{"compound": "CrLu3Mg2S8", "space_group": "R-3m", "method": "HSE06 hybrid DFT", "calculated min. direct gap [eV]": 2.74}
{"compound": "CuGd3O6", "space_group": "R-3", "method": "r²SCAN+U", "calculated min. direct gap [eV]": 1.11, "calculated band gap with SOC [eV]": 1.09}
{"compound": "Cl3Cs", "space_group": "Pnma", "method": "HSE06 hybrid DFT", "calculated min. direct gap [eV]": 4.28, "theoretical density [g cm⁻³]": 2.71, "E_compound − E_competing phases [meV/atom]": -14}
{"compound": "antiperovskite Mg3AsN", "space_group": "Pm-3m", "method": "HSE06 hybrid DFT", "calculated min. direct gap [eV]": 2.31}
{"compound": "diamond (C)", "method": "HSE06 hybrid DFT", "calculated min. direct gap [eV]": 6.99, "measured": "smallest direct gap 7.4 eV (diamond, 298 K)"}
{"compound": "AgHg2InSe4", "space_group": "I-42m", "method": "HSE06 hybrid DFT", "calculated min. direct gap [eV]": 0.36, "calculated band gap with SOC [eV]": 0.27}
{"compound": "Ba4O5Sr", "space_group": "R-3m", "method": "HSE06 hybrid DFT", "calculated min. direct gap [eV]": 3.50}
{"compound": "CaCo2O4", "space_group": "Pnma", "method": "HSE06 hybrid DFT", "calculated min. direct gap [eV]": 3.55}
{"compound": "CoGa2S4", "space_group": "I-4", "method": "HSE06 hybrid DFT", "calculated min. direct gap [eV]": 3.25, "calculated band gap with SOC [eV]": 3.09}
{"compound": "orthorhombic AgAlO2", "method": "HSE06 hybrid DFT", "calculated min. direct gap [eV]": 2.60, "calculated band gap with SOC [eV]": 2.34, "theoretical density [g cm⁻³]": 5.39, "E_compound − E_competing phases [meV/atom]": 43, "measured": "band gap 2.95 eV (powder)"}
{"compound": "rock-salt NaCl", "space_group": "Fm-3m", "method": "HSE06 hybrid DFT", "calculated min. direct gap [eV]": 6.68, "measured": "band gap 8.5 eV (rock-salt, approximate)"}
{"compound": "BaY2MgO5", "space_group": "Pnma", "method": "HSE06 hybrid DFT", "calculated min. direct gap [eV]": 5.04, "calculated band gap with SOC [eV]": 5.04, "theoretical density [g cm⁻³]": 5.63, "E_compound − E_competing phases [meV/atom]": 27}
{"compound": "MgV4O10", "space_group": "P-1", "method": "r²SCAN+U", "calculated min. direct gap [eV]": 1.37}
{"compound": "Ca2Li4MgN6Si2", "space_group": "C2/m", "method": "HSE06 hybrid DFT", "calculated min. direct gap [eV]": 4.63}
{"compound": "I3LiSn", "space_group": "Cmc2_1", "method": "HSE06+D3", "calculated min. direct gap [eV]": 2.84, "theoretical density [g cm⁻³]": 4.92, "E_compound − E_competing phases [meV/atom]": 40}
{"compound": "2H-LiNbS2", "space_group": "P6_3/mmc", "method": "HSE06 hybrid DFT", "calculated min. direct gap [eV]": 1.99}
{"compound": "AsRuTe", "space_group": "P2_1/c", "method": "HSE06 hybrid DFT", "calculated min. direct gap [eV]": 1.86}
{"compound": "stannite CuGaSe4Zn2", "space_group": "I-42m", "method": "HSE06 hybrid DFT", "calculated min. direct gap [eV]": 1.80, "calculated band gap with SOC [eV]": 1.72}
{"compound": "BaF6Si", "space_group": "R-3m", "method": "HSE06 hybrid DFT", "calculated min. direct gap [eV]": 10.16, "calculated band gap with SOC [eV]": 10.17}
{"compound": "I3LiPb", "space_group": "Cmc2_1", "method": "HSE06+D3", "calculated min. direct gap [eV]": 3.41, "theoretical density [g cm⁻³]": 5.27, "E_compound − E_competing phases [meV/atom]": 49}
{"compound": "Gd2(CN2)NBr", "space_group": "Cmmm", "method": "HSE06 hybrid DFT", "calculated min. direct gap [eV]": 2.76}
{"compound": "stannite Cu2HgSiTe4", "space_group": "I-42m", "method": "HSE06 hybrid DFT", "calculated min. direct gap [eV]": 0.88}
{"compound": "Li2MgZrO4", "space_group": "I-4m2", "method": "HSE06 hybrid DFT", "calculated min. direct gap [eV]": 4.93}
{"compound": "O8SiSn6", "space_group": "P6_3mc", "method": "HSE06 hybrid DFT", "calculated min. direct gap [eV]": 2.54}